Simulation summary

We ran r2SCAN+U on γ-iron orthosilicate [No. 227] and found that its V/N is 10 Å³ per atom. Measurements on it find a volume of 9.98 Å³/atom (296 K, diffraction).
When lanthanum oxytelluride (La2O2Te) [No. 139] is calculated with r²SCAN, the lattice thermal conductivity along the a axis at room temperature from the Boltzmann transport equation with r2SCAN is 9.60 W m-1 K-1, the r2SCAN lattice thermal conductivity κL in the b direction at room temperature from the phonon Boltzmann equation is 9.60 W m-1 K-1, the lattice thermal conductivity along the c axis at room temperature (BTE, r2SCAN) is 3.96 W m-1 K-1, the phonon mean free path at 50% cumulative lattice thermal conductivity at room temperature (BTE, r2SCAN) is 25.3 nm, the isotopically pure average lattice thermal conductivity at room temperature (r2SCAN, BTE) is 7.86 W m-1 K-1 and the four-phonon scattering fraction for heat-carrying modes at room temperature from the Boltzmann transport equation with r2SCAN is 13.2 %.
We ran r²SCAN on MgZr3 [No. 63] and found that its net spin moment is 0.0 μ_B/atom.
We ran r2SCAN+rVV10 on Pd5Au2Sn [I4/mmm] and found that its elastic shear modulus is 52 GPa and its Young modulus is 142 GPa.
When Zn2AlO2N [Cmc21] is calculated with r²SCAN, the V/N is 11 Å³ per atom.
We ran r2SCANh, of the electrons alone, at long wavelengths on CdZn3O4 [P3m1] and found that its birefringence magnitude is 0.053 and its refr. index is 2.109.
We ran r²SCAN on the (120) surface of NiPdSi2 [Pmc21] (no spin) and found that its surface energy σ is 1.5 J m⁻².
When silver tellurite (Ag2TeO3) [No. 14] is calculated with HSE06, the Nv*K* for holes (HSE06) is 0.9, the HSE06 hole effective mass along the lightest direction is 1.97 mₑ, the HSE06-calculated hole mass mh along the highest-mass direction is 5.13 mₑ, the smallest HSE06 direct gap between the top two valence bands near the band edge is 0.03 eV, the assured Nv*K* for holes (HSE06) is 0.9 and the assured hole DOS mass mdh calculated with the HSE06 hybrid functional is 2.77 mₑ.
We ran r2SCAN+rVV10 on lithium metathiogermanate (Li2GeS3) [No. 9] and found that its heat of formation is -1.0 eV per atom.
We ran r²SCAN on Y3GaS6 [Cmc21] and found that its theoretical energy band gap is 2.5 eV. In the lab, it shows a band gap of 2.88 eV (powder, optical absorption edge).
When Gd3FeO6 [Cmc21] is calculated with derived from displacements and Berry phases for the dielectric response (r2SCAN+rVV10), the lowest IR-active phonon frequency is 112 1/cm.
When CaPdAlSi2 [No. 119] is calculated with r2SCAN, at 300 K with vibrations, the phonon-corrected volume V at room temperature from the r2SCAN meta-GGA is 17.81 Å³ per atom.
When GeAsSe [No. 52] is calculated with r2SCAN+rVV10, the density ρ is 4.88 g cm⁻³, the decomposition energy ΔEd (compound minus competing phases) is -23 meV per atom and the cohesive energy per atom is 3.48 eV per atom. When GeAsSe (Pnna) is measured, the density is 5.03 g/cm³ (X-ray density, X-ray diffraction).
We ran HSE06 on TlCuZrS3 [No. 63] and found that its theoretical energy band gap is 1.6 eV.
When MgSbF5 [C2/c] is calculated with r²SCAN, the net spin moment is 0.0 μ_B/atom.
When Co4Be3B [No. 123] is calculated with r2SCAN, from the optical spectrum, the conduction-electron plasma energy is 5.88 eV.